[DFT-LDA] SiC7 (No. 215): B0 = 362 GPa
[DFT (PBE)] Al4Cu2CoIr (No. 35), +0.75% axial strain in the [010] direction: lattice parameter along the a axis = 5.061 Å, b-axis lattice constant = 8.095 Å, lattice parameter c = 5.146 Å, ρ = 7.659 g cm⁻³, nearest-neighbor distance averaged over all atoms = 2.534 Å, distance from cobalt to the closest atom in its first coordination shell = 2.538 Å
[EAM (force field)] B2 NiAl (Pm-3m), -2% uniaxial strain along [111]: elastic strain energy = 2.983 meV/atom, uniaxial stress σ (positive in tension) = -3.736 GPa
[DFT (PBE)] In2PAs (No. 31): volume = 27.8 Å³/atom
[r2SCAN+D3(BJ)] BiSbSeTe2, 2D sheet: calculated Eg (direct) = 1.119 eV
[vdW-DF-cx] Nb2S5 (No. 139): N(E) within ~0.2 eV of EF = 0.449 states/eV per atom
[DFT (PBEsol)] NbHfPb2O6 (No. 123): volume = 13.5 Å³/atom
[r2SCAN meta-GGA] W2NbTaO8 (No. 35), biaxially strained by +1% in the (010) plane: lattice parameter along the a axis = 7.040 Å, lattice parameter c = 5.746 Å
[DFT-LDA] Ge9Si (R3m), -3.6% biaxial strain in the (0001) plane: elastic strain energy = 35.82 meV/atom, avg. in-plane stress (+ = tension) = -7.882 GPa
[PW91] NiO, sheet, +1% biaxial strain in its plane: workfunction = 5.05 eV
[DFT-LDA] TiCu (Amm2), -3% uniaxial strain along [100]: calculated band gap Eg = 0.00 eV
[DFT-LDA] TaSiGe2 (No. 115): N(E) within ~0.2 eV of EF = 0.748 states/eV per atom, Fermi velocity averaged over the Fermi surface = 3.468 10⁵ m/s
[PET-OMAD-S (machine-learned potential)] TaAgP2 (No. 166): volume = 16.4 Å³/atom
[DFT (PBE)] 4H-SiC (P63mc), +4.5% biaxial strain in the (0001) plane: static dielectric constant κ = 11.1 [measured: unstrained SiC (4H, P63mc): static permittivity = 10.1 (298 K)]
[PET-MAD-S 1.6 (machine-learned potential)] alpha-cesium lead tribromide, biaxially strained by -0.75% in the (001) plane: volume = 41.3 Å³/atom [measured: unstrained CsPbBr3 (Pm-3m): volume = 40.45 Å³/atom (diffraction)]
[DFT-LDA] LaAlO3 (P3m1): hole conductivity effective mass (directional harmonic mean) = 1.129 m₀